{"formula": "Ti5Ni3", "sg": "No. 123", "case": "keeping the Ti5Ir3 lattice", "xc": "HISS", "DOS within ~0.2 eV of EF [states/eV per atom]": 0.560}
{"formula": "LaNiO2", "sg": "P4/mmm", "case": "-1.6% biaxial strain in the (001) plane", "xc": "GGA-PBEsol", "remark": "without LO-TO splitting", "highest Γ-point phonon frequency [cm-1]": 607}
{"formula": "BaCaScTaO6", "sg": "No. 216", "xc": "LDA", "remark": "doubtful", "harmonic average of the effective mass of holes over crystal directions [m0]": 1.260}
{"formula": "Cu3Sn", "sg": "No. 194", "case": "+2.25% shear deformation between [1-100] and [11-20]", "xc": "HSE", "computed Eg [eV]": 0.0, "experiment": "unstrained Cu3Sn (phase not stated): band gap = 0 eV (a metal, no gap)"}
{"formula": "Sn2Ge5C", "sg": "No. 35", "case": "+1.6% biaxial strain parallel to (100), zero out-of-plane strain", "xc": "PET-OMat-S (machine-learned potential)", "wavenumber of the lowest-lying optical phonon at the Brillouin zone centre (negative if imaginary) [cm-1]": 54.25}
{"formula": "Mg3ZnTe4", "sg": "P-43m", "xc": "PET-OMAD-S (machine-learned potential)", "average volume per atom [Å3/atom]": 32}
{"formula": "Pd2Ag2Al", "sg": "No. 139", "case": "+4.5% shear deformation between [100] and [001]", "xc": "PET-OMat-S (machine-learned potential)", "wavenumber of the lowest-lying optical phonon at the Brillouin zone centre (negative if imaginary) [cm-1]": 75.98}
{"formula": "LiO", "sg": "C2/m", "case": "-3.6% uniaxial strain along [010]", "xc": "GGA-PBEsol", "remark": "without LO-TO splitting", "highest Γ-point phonon frequency [cm-1]": 886, "experiment": "unstrained LiO (P63/mmc): highest zone-centre phonon = 788 cm⁻¹ (powder, Raman)"}
{"formula": "CsRb2Au3", "sg": "No. 123", "xc": "GGA-PBEsol", "remark": "doubtful: the gap is so narrow that the bands may be inverted", "harmonic average of the effective mass of holes over crystal directions [m0]": 0.131}
{"formula": "BaGaAlSe4", "sg": "P4/nbm", "case": "+0.75% biaxial strain in the (001) plane", "xc": "HSE06+BSE", "refractive index at 589 nm including excitonic effects": 2.591}
{"formula": "LiCuInAlTe4", "sg": "No. 82", "case": "+3% uniaxial strain parallel to [110]", "xc": "GGA-PBEsol", "remark": "without LO-TO splitting", "highest Γ-point phonon frequency [cm-1]": 354}
{"formula": "Rb2TaNbO6", "sg": "No. 160", "case": "keeping the K2TaNbO6 lattice", "xc": "HSE", "computed lowest direct bandgap [eV]": 3.131}